Experiment gives Li2GeO3 (Cmc21) an optical gap of 6.0 eV. Experiment gives Li2GeO3 (orthorhombic, Cmc21) a density of 3.53 g/cm³. lithium metagermanate (Li$_2$GeO$_3$) (#15) was studied in hybrid DFT (HSE06), where its theoretical E$_g$^dir equals 6.74 eV, its calculated density equals 4.45 g/cm3 and its E$_{compound}$ − E$_{competing}$ phases equals 14 meV atom⁻¹.
MoCa$_3$O$_6$ (#14) was studied in hybrid DFT (HSE06), where its theoretical E$_g$^dir equals 4.12 eV, its calculated density equals 4.06 g/cm3 and its E$_{compound}$ − E$_{competing}$ phases equals 21 meV atom⁻¹.
As measured, CuGa0.5Al0.5Te2 (alloy, I-42d) has a band gap of 1.42 eV (nanostructure). ordered CuGa$_{0.5}$Al$_{0.5}$Te$_2$ (#82) was studied in r2SCAN+rVV10, where its theoretical E$_g$^dir equals 1.08 eV.
As measured, Cd2Nb2O7 (Fd-3m) has a density of 6.28 g/cm³ (cubic, 298 K). Within hybrid DFT (HSE06), cubic pyrochlore cadmium niobate is found to have a theoretical E$_g$^dir of 4.09 eV, a theoretical band gap including spin-orbit coupling of 3.59 eV, a calculated density of 6.22 g/cm3 and an E$_{compound}$ − E$_{competing}$ phases of 13 meV atom⁻¹.
Measurements on ZrO2 (P21/c) find a smallest direct gap of 5.3 eV (monoclinic, electron energy loss spectroscopy) and a density of 5.89 g/cm³ (monoclinic, 298 K). monoclinic zirconium(IV) oxide (#14) was studied in PBE0, where its theoretical E$_g$^dir equals 6.09 eV, its calculated density equals 5.83 g/cm3 and its E$_{compound}$ − E$_{competing}$ phases equals -355 meV atom⁻¹.
Within hybrid DFT (HSE06), ThTlF$_5$ (#14) is found to have a theoretical E$_g$^dir of 5.91 eV.
Within hybrid DFT (HSE06), Ag$_2$S$_3$ (#43) is found to have a theoretical E$_g$^dir of 1.76 eV.
Within hybrid DFT (HSE06), VScCl$_6$ (#163) is found to have a theoretical E$_g$^dir of 3.01 eV.
Experimentally, HgSO4 (Pmn21) has a band gap of 4.13 eV (298 K, UV-Vis-NIR transmittance) and a density of 6.47 g/cm³. Within r2SCANh, HgSO4 (Pmn21) is found to have a theoretical E$_g$^dir of 3.45 eV, a theoretical band gap including spin-orbit coupling of 2.88 eV, a calculated density of 6.44 g/cm3 and an E$_{compound}$ − E$_{competing}$ phases of -68 meV atom⁻¹.
Within hybrid DFT (HSE06), Ga$_4$In$_2$O$_9$ (#165) is found to have a theoretical E$_g$^dir of 3.85 eV.
When Ca5Al6O14 (Cmc21) is measured, the density is 3067 kg/m³ (X-ray density). Within hybrid DFT (HSE06), C5A3 (C5A3) is found to have a theoretical E$_g$^dir of 6.01 eV, a calculated density of 3.05 g/cm3 and an E$_{compound}$ − E$_{competing}$ phases of 2 meV atom⁻¹.
InYS$_3$ (#11) was studied in hybrid DFT (HSE06), where its theoretical E$_g$^dir equals 3.03 eV.
Within HSEsol, KAgNb4P2S20 (P1) is found to have a theoretical E$_g$^dir of 2.41 eV, a theoretical band gap including spin-orbit coupling of 2.29 eV, a calculated density of 3.11 g/cm3 and an E$_{compound}$ − E$_{competing}$ phases of -2 meV atom⁻¹.
Within hybrid DFT (HSE06), HgBaO$_2$ (#166) is found to have a theoretical E$_g$^dir of 3.99 eV and a theoretical band gap including spin-orbit coupling of 3.91 eV.
Within hybrid DFT (HSE06), Zn$_3$LaAs$_3$ (#62) is found to have a theoretical E$_g$^dir of 0.60 eV.
Within hybrid DFT (HSE06), BiLaO$_3$ (#161) is found to have a theoretical E$_g$^dir of 4.62 eV, a theoretical band gap including spin-orbit coupling of 4.14 eV, a calculated density of 7.37 g/cm3 and an E$_{compound}$ − E$_{competing}$ phases of 89 meV atom⁻¹.
defect chalcopyrite zinc gallium sulfide was studied in hybrid DFT (HSE06), where its theoretical E$_g$^dir equals 3.60 eV.
NbBa$_3$As$_3$O (#62) was studied in hybrid DFT (HSE06), where its theoretical E$_g$^dir equals 1.65 eV.
Within hybrid DFT (HSE06), ordered CuIn$_{0.5}$Al$_{0.5}$Se$_2$ (#82) is found to have a theoretical E$_g$^dir of 1.50 eV, a calculated density of 5.19 g/cm3 and an E$_{compound}$ − E$_{competing}$ phases of 3 meV atom⁻¹.
Within hybrid DFT (HSE06), ZnCa$_4$O$_5$ (#79) is found to have a theoretical E$_g$^dir of 4.92 eV, a calculated density of 3.89 g/cm3 and an E$_{compound}$ − E$_{competing}$ phases of 64 meV atom⁻¹.
W$_2$InRbO$_8$ (#164) was studied in hybrid DFT (HSE06), where its theoretical E$_g$^dir equals 6.43 eV, its theoretical band gap including spin-orbit coupling equals 6.33 eV, its calculated density equals 4.94 g/cm3 and its E$_{compound}$ − E$_{competing}$ phases equals -18 meV atom⁻¹.
MoVFeO$_7$ (#2) was studied in r2SCANh, where its theoretical E$_g$^dir equals 3.30 eV, its theoretical band gap including spin-orbit coupling equals 3.28 eV, its calculated density equals 3.68 g/cm3 and its E$_{compound}$ − E$_{competing}$ phases equals -1 meV atom⁻¹.
BiAlCdTe (#160) was studied in B3LYP, where its theoretical E$_g$^dir equals 0.56 eV, its calculated density equals 5.63 g/cm3 and its E$_{compound}$ − E$_{competing}$ phases equals 1 meV atom⁻¹.
Measurements on ScVO4 (I41/amd) find an optical gap of 3.49 eV (77 K, lowest band of the luminescence excitation spectrum) and a density of 3600 kg/m³, or 3.6 g/cm³. zircon-type scandium orthovanadate (#141) was studied in HSE06+D3, where its theoretical E$_g$^dir equals 4.28 eV, its calculated density equals 3.87 g/cm3 and its E$_{compound}$ − E$_{competing}$ phases equals -67 meV atom⁻¹.
Within hybrid DFT (HSE06), SnCu$_2$Se$_2$S (#36) is found to have a theoretical E$_g$^dir of 0.62 eV, a theoretical band gap including spin-orbit coupling of 0.59 eV, a calculated density of 5.36 g/cm3 and an E$_{compound}$ − E$_{competing}$ phases of 19 meV atom⁻¹.
Within hybrid DFT (HSE06), AgRbO$_2$ (#63) is found to have a theoretical E$_g$^dir of 3.15 eV and a theoretical band gap including spin-orbit coupling of 2.76 eV.
Within hybrid DFT (HSE06), MgZn3Se4 (I-42m) is found to have a theoretical E$_g$^dir of 2.74 eV and a theoretical band gap including spin-orbit coupling of 2.60 eV.
HgCu$_2$SiSeS$_3$ (#8) was studied in hybrid DFT (HSE06), where its theoretical E$_g$^dir equals 1.42 eV and its theoretical band gap including spin-orbit coupling equals 1.42 eV.
Ga$_2$Ca$_3$O$_6$ (#139) was studied in hybrid DFT (HSE06), where its theoretical E$_g$^dir equals 4.18 eV, its calculated density equals 4.38 g/cm3 and its E$_{compound}$ − E$_{competing}$ phases equals 86 meV atom⁻¹.
copper magnesium tin selenide (Cu$_2$MgSnSe$_4$) (#121) was studied in hybrid DFT (HSE06), where its theoretical E$_g$^dir equals 0.98 eV.
Within hybrid DFT (HSE06), chalcopyrite CuBSe$_2$ is found to have a theoretical E$_g$^dir of 2.40 eV and a theoretical band gap including spin-orbit coupling of 2.36 eV.
Within hybrid DFT (HSE06), BiSr$_2$RbO$_5$ (#14) is found to have a theoretical E$_g$^dir of 3.04 eV.